First-principles data

PBE gives Ga incorporated on the Al sublattice (next to 3 Ag and 9 Al) in Al5Ag2Co [No. 164] (1 in 20) a substitution energy of 0.08 eV.

PET-OMat-S (machine-learned potential) predicts that Ge incorporated on the Ga sublattice (site 3 of 3) in AlGa3As2P2 [No. 1] (1 in 12) has a substitution energy of 0.98 eV.

HSE06@PBE predicts that a (010) slab of SnGeO4 [No. 14] (4.9 Å film) has a conduction band minimum below the vacuum level of 6.07 eV.

LDA gives an ultrathin sheet of TaS2 [No. 166] (3 layers) a WF of 5.35 eV. In the lab, TaS2 (P63/mmc) shows a work function of 5.6 eV.

PBEsol+U gives a (010) slab of VTaO5 [No. 11] (9.3 Å film) a specific surface energy of 0.83 J m-2.

PBE+D3(BJ) gives an ultrathin sheet of 1T-HfSe2 (2 layers) an average nearest-neighbour interatomic distance of 2.669 Å, a distance between the outermost atomic planes of 9.266 Å and a mean interlayer distance of 6.101 Å.

PBE+D3(BJ) predicts that P substituting for Se (site 2 of 2) in Sn2S3Se [P3m1] (16.7% P) (remark: doubtful: the moment doesn't fit the electron count, so bands are partly filled on this k-mesh) has a net spin magnetic moment per cell of 0.743 μB and a max. atomic spin moment ms of 0.123 μB.

PBE predicts that ZrWSe2Te2 [P3m1] has a density of states N(E) averaged over approximately EF ± 0.4 eV of 0.438 states/eV per atom.

PBEsol predicts that a (100) slab of Al5P2As3 [No. 119] (4.0 Å film) has an ionization potential of 5.62 eV.

rSCAN predicts that MoSi2C3 [No. 156] (remark: doubtful: it includes the strain energy of another functional's geometry) has a formation energy of 0.04 eV atom⁻¹.

r²SCAN predicts that a neutral N monovacancy (site 3 of 5) in Al2Ga3N5 [No. 8] (30-atom cell) has a net spin magnetic moment per cell of 1 μB and a max. atomic spin moment ms of 0.109 μB.

PET-OMAD-S (machine-learned potential) predicts that a (010) slab of Sb4S3Te3 [No. 12] (8.2 Å film) has a specific surface energy of 0.25 J m-2.

PBE gives FeNaF3 [No. 63] a volume per atom of 12.3 Å³/atom. Experiment gives FeNaF3 (Cmcm) a volume of 11.95 Å³/atom (300 K, diffraction).

PBEsol gives the (11-20) surface of V2CAs [P63/mmc] (7.7 Å film) a WF of 4.47 eV.

HSE06@PBE gives a (10-10) film of InAs (about 8 Å thick, with Sb for the outermost As) a calculated band gap of 0.74 eV.

HSE06@PBE gives a (110) slab of Rb4HCl3 [No. 123] (12.9 Å film) a calculated band gap of 3.87 eV.